PBEsol+DMFT gives hexagonal Co7Rh (space group P-6m2) ((11-20) biaxial strain, ε = -2.4%) a calculated E_gap of 0.00 eV.
PBEsol predicts that trigonal Ca2H3Br (space group P-3m1) has a calculated minimum direct band gap of 1.685 eV.
WC gives TaTi2C (space group Cmmm) a density of states N(E) averaged over approximately EF ± 0.2 eV of 0.770 states/eV per atom and an average electron speed at the Fermi level of 2.532 10⁵ m/s.
PBEsol gives Na2ZnBr4 (space group Cmmm) a formation energy of -1.36 eV/atom.
r2SCAN predicts that tetragonal Ga3LiCa (space group I-4m2) (in the unit cell of CaZnGa3) has an elastic stiffness coefficient c33 of 108.0 GPa, an elastic stiffness coefficient c44 of 38.31 GPa, a Poisson's ratio (Hill) of 0.219, a longitudinal wave velocity of the polycrystalline aggregate of 4.926 km/s, a vt (polycrystal) of 2.954 km/s and a θD^el of 364.2 K.
HSE06@PBE gives tetragonal GaAlAg2Se4 (space group I-4) ((001) biaxial strain, ε = +1.6%) a calculated minimum direct band gap of 1.757 eV.
HSE06 gives cubic La2O3 (space group Ia-3) a calculated E_gap of 4.96 eV. Measurements on La2O3 (C-form, Ia-3) find an optical gap of 5.6 eV (film, onset of strong absorption, UV absorption edge).
SevenNet-0 (machine-learned potential) predicts that rhombohedral Zn2Cd5Se7 (space group R3m) ((0001) biaxial strain, ε = +1%) has an E(ε) − E(0) of 1.329 meV atom⁻¹ and a mean in-plane stress σ∥ (positive = tensile) of 0.749 GPa.
LDA predicts that B2 cobalt aluminide (space group Pm-3m) has an elastic stiffness coefficient c44 of 161.9 GPa, a Poisson's ratio (Hill) of 0.248, a longitudinal wave velocity of the polycrystalline aggregate of 7.548 km/s, a vt (polycrystal) of 4.368 km/s and a θD^el of 652.4 K. As measured, it has a Debye temperature of 630 K (calorimetric, adiabatic low-temperature calorimetry).
PBEsol gives monoclinic W5Sc (space group C2/m) a bulk modulus K of 245 GPa.
BEEF-vdW predicts that ε1-copper germanide ((001) biaxial strain, ε = -1%) has a density of states N(E) averaged over approximately EF ± 0.2 eV of 0.274 states/eV per atom.
LDA predicts that Hf4BC3 (space group Pm-3m) has a density of states N(E) averaged over approximately EF ± 0.2 eV of 0.260 states/eV per atom.
HSE06 gives trigonal Ga2AlAg3S6 (space group P31c) an energy at which optical absorption first reaches 10 per micrometre of 3.123 eV, a R(589 nm) of 23.20 %, a real part of the complex refractive index at 589 nm of 2.858, an extinction coefficient at 589 nm of 0.000, a real part of the complex refractive index at 193 nm of 2.552 and an extinction coefficient at 193 nm of 1.677.
LAK gives cubic BaKSb (space group F-43m) a formation energy of -0.90 eV/atom.
PBEsol predicts that tetragonal Ni2CoMo (space group P4/mmm) has a formation energy of 0.01 eV/atom.
GAM predicts that Cd2PbSiAs4 (space group I-42m) has a density of states N(E) averaged over approximately EF ± 0.2 eV of 0.206 states/eV per atom.
rVV10 gives SnF4 (space group C2/c) a volume of 11.7 Å^3/atom. In experiments on SnF4 (I4/mmm), the volume is 13.01 Å³/atom (diffraction).
ωB97X gives orthorhombic PbCaBa (space group Pnma) (under an applied pressure of 4 GPa) a calculated E_gap of 3.83 eV.
r2SCAN predicts that cubic CoBa2PO6 (space group Fm-3m) (remark: without LO-TO splitting) has a highest optical phonon frequency at Γ of 603 1/cm.
LDA predicts that TaP (space group P63/mmc) has a bulk modulus K of 168 GPa. Measurements on TaP (I41md) find a bulk modulus of 225 GPa (synchrotron XRD in a diamond anvil cell).
HSE06 gives monoclinic Al2Na2As3 (space group P2_1/c) a lattice parameter a of 13.12 Å, a unit-cell edge length b of 6.723 Å, a unit cell dimension c of 14.47 Å, a density ρ of 3.379 g/cm³, an average nearest-neighbor distance ⟨dNN⟩ of 2.607 Å and a conventional-cell β of 90.36 degrees. As measured, it has a = 13.114, b = 6.71, c = 14.448 Å (diffraction structure determination, on the paper's own axes).
GFN1-xTB (tight binding) predicts that trigonal Ge4SiC (space group P3m1) (-3% biaxial strain parallel to (0001), zero out-of-plane strain) has a density of states N(E) averaged over approximately EF ± 0.2 eV of 0.145 states/eV per atom, an E(ε) − E(0) of 20.31 meV atom⁻¹ and a mean in-plane stress σ∥ (positive = tensile) of -6.198 GPa.
HSE06+D3 predicts that orthorhombic GaSBr (space group Amm2) has a volume of 30.5 Å^3/atom.
vdW-DF-cx predicts that tetragonal Fe2WNb3 (space group P4/mmm) (ferromagnetically ordered) has a magnetic moment per atom of 0.32 μ_B/atom.
r2SCAN predicts that cubic Pb2Lu2O7 (space group Fd-3m) has a volume of 13.5 Å^3/atom.
PBEsol gives trigonal lanthanum lutetium oxide (space group P3m1) (ε_[11-20] = -0.75%, uniaxial) an ε(0) of 21.1. As measured, unstrained LaLuO3 (perovskite, Pnma) has a static permittivity of 22 (single crystal).
PBEsol predicts that hexagonal InZr3N2 (space group P6_3/mmc) (under an applied pressure of 8 GPa) has a density of states N(E) averaged over approximately EF ± 0.4 eV of 0.470 states/eV per atom.
r2SCAN gives orthorhombic MgAg2SiS4 (space group Pmn2_1) a formation energy of -0.79 eV/atom.
PET-MAD-S 1.6 (machine-learned potential) predicts that Fr2HfF6 (space group P-3m1) has a lowest ω_opt(Γ) (< 0 if imaginary) of 46.17 1/cm.
PBEsol predicts that monoclinic Ni2Pd2CoMn (space group P2/m) (ε_[010] = -1.5%, uniaxial) has a magnetic moment per atom of 1.16 μ_B/atom.
PBEsol gives MgZn2Te3 (space group Imm2) a relative energy vs. Cc ordering of 0.176 meV atom⁻¹.
HSE12s+SOC gives orthorhombic Al2CuIr (space group Cmme) a calculated E_gap of 0.00 eV.